First-principles data

tetragonal Li₂Cu₂TiS₄ (lithium copper titanium sulfide) (space group I4̄2m); HSE06; calculated smallest direct gap 2.676 eV
BaSrZr2O6 (space group Fm-3m); LDA; calculated smallest direct gap 3.038 eV
monoclinic Cs₂SiS₄ (space group C2/m), using the Cs₂SiSe₄ cell parameters; r2SCAN0; calculated smallest direct gap 4.859 eV
tetragonal Zr₂HfO₆ (zirconium hafnium oxide) (space group I4/mmm), at 6 gigapascals; vdW-DF-cx; calculated smallest direct gap 3.630 eV
trigonal CaCd₂P₂ (calcium cadmium phosphide) (space group P3̄m1); GW (G0W0 from PBE); calculated smallest direct gap 1.450 eV; vs expt.: band gap = 1.58 eV (powder, photoluminescence)
orthorhombic WO₃ (tungsten oxide) (space group Cmcm); GW (G0W0 from PBE); calculated smallest direct gap 2.441 eV; vs expt.: WO3 (P21/c): smallest direct gap = 3.5 eV (direct optical gap, photoelectrochemical)
trigonal GeC₅ (space group P3m1); PBEsol; calculated smallest direct gap 2.479 eV
trigonal GaAl₂As₃ (gallium aluminum arsenide) (space group P3m1), +1.5% (0001) biaxial strain; GW (G0W0 from PBE); calculated smallest direct gap 1.534 eV
tetragonal ordered Cd₀.₅Zn₀.₅S (space group P4̄m2), at 1.5 gigapascals; PBE+D3; calculated smallest direct gap 1.463 eV
rhombohedral SbCl₃ (space group R3̄), at 1 gigapascals; HSE06@PBE; calculated smallest direct gap 4.279 eV
tetragonal Cs₂RbTaO₈ (cesium rubidium tantalum oxide) (space group I4̄2m), +2% (001) biaxial strain; LDA; calculated smallest direct gap 3.555 eV
LiAuS (space group Fddd), +1% biaxial strain in the (100) plane; HSE06@PBE; calculated smallest direct gap 2.136 eV
ordered InTe₀.₅Se₀.₂₅S₀.₂₅, sheet; HSE06 (remark: doubtful: differences from other cells or methods may come from unequal k-meshes, smearings or other settings); calculated smallest direct gap 2.392 eV
monoclinic ordered In₀.₅Ga₀.₂₅Al₀.₂₅P₀.₅As₀.₅ (space group Pm); PBE; calculated smallest direct gap 0.455 eV
orthorhombic ordered W₀.₂₅Mo₀.₇₅S₂ (space group Pmm2), +2% (010) biaxial strain; r2SCAN+rVV10; calculated smallest direct gap 1.298 eV
tetragonal LiBiGe₂O₆ (space group P4/mmm), at 12 gigapascals; HSE06+D3(BJ); calculated smallest direct gap 4.306 eV
perovskite KTaO₃; GW (G0W0 from PBE); calculated smallest direct gap 4.120 eV; vs expt.: smallest direct gap = 4.15 eV (295 K, spectroscopic ellipsometry)
KNbO3 (space group Pm-3m), -2.4% uniaxial strain along [111]; PBE0; calculated smallest direct gap 4.053 eV
KLiTa2O6 (space group R3); PBEsol; calculated smallest direct gap 2.817 eV
trigonal ordered K₁.₅Na₀.₅TeO₃ (space group P3̄); HSE06; calculated smallest direct gap 5.098 eV
tetragonal ZnIn₂Se₄ (zinc indium selenide) (space group I4̄2m), using the CdIn₂Se₄ cell parameters; PBEsol; calculated smallest direct gap 0.703 eV; vs expt.: ZnIn2Se4 (I-42m): band gap = 2.0 eV (film, 295 K, optical absorption)
orthorhombic ordered KTa₀.₅Nb₀.₅O₃ (space group Amm2), +0.75% (001) biaxial strain; PBEsol; calculated smallest direct gap 1.817 eV
Ge3Si3N8 (space group C2), -3% biaxial strain in the (001) plane; HSE06@PBE; calculated smallest direct gap 4.723 eV
orthorhombic BaPbZr₂O₆ (barium lead zirconium oxide) (space group Pmm2), +1% (001) biaxial strain; PBE; calculated smallest direct gap 3.423 eV